* Na3LaO3 (Pm-3m): DFT (r2SCAN) calculated band gap 1.3 eV
* rock-salt CaSe (Fm-3m), (100) surface: DFT (r2SCAN) ionization potential 5.0 eV
* C2H7NS (Cc): r2SCAN+rVV10 atomic volume 9 Å³/atom [expt.: volume 9.54 Å³/atom (193 K, diffraction)]
* tetragonal Rh2MnSb: DFT (r2SCAN) calculated band gap 0.0 eV
* KSrBr3 (R-3): r2SCAN+rVV10 atomic volume 38 Å³/atom
* FeCo4Al (P3m1): DFT (r2SCAN) atomic volume 11 Å³/atom
* GdNi7O12 (Im-3), (211) surface: DFT (r2SCAN) γ_surf 1.5 J/m²
* CaNbO3 (Pnma), (001) surface: DFT (r2SCAN) γ_surf 1.4 J/m²
* La5Ge6 (Cmmm), (010) face: DFT (r2SCAN) γ_surf 0.7 J/m²
* Ba2Ca2Sb2O (I4/mmm): hybrid DFT (HSE06) calculated lowest direct bandgap 0.95 eV
* B2 MnNi, transition: Curie: DFT (r2SCAN) energy of the spin-disordered state relative to the magnetically ordered state 268 meV per spin, fraction of the local moment magnitude retained in the spin-disordered state 100 %, pressure of the spin-disordered paramagnetic state relative to the magnetically ordered state -1.7 GPa
* BaMg2RhH8 (P-3m1): DFT (r2SCAN) calculated band gap 0.0 eV
* disodium sulfide (P6_3/mmc), (0001) face: DFT (r2SCAN) γ_surf 0.3 J/m²
* Co5Si3 (P6_3/mcm): the RPA on formation and cohesion (on r2SCAN's orbitals) RPA cohesive energy 4.55 eV per atom
* Sr3Ga2O6 (I4/mmm): r2SCAN0 atomic volume 13 Å³/atom
* MgZn3Se4 (I-42m): HSEsol calculated lowest direct bandgap 2.62 eV, calculated electronic band gap Eg with SOC included 2.48 eV, theoretical density 4.80 g cm⁻³, decomposition energy (negative if stable) 17 meV per atom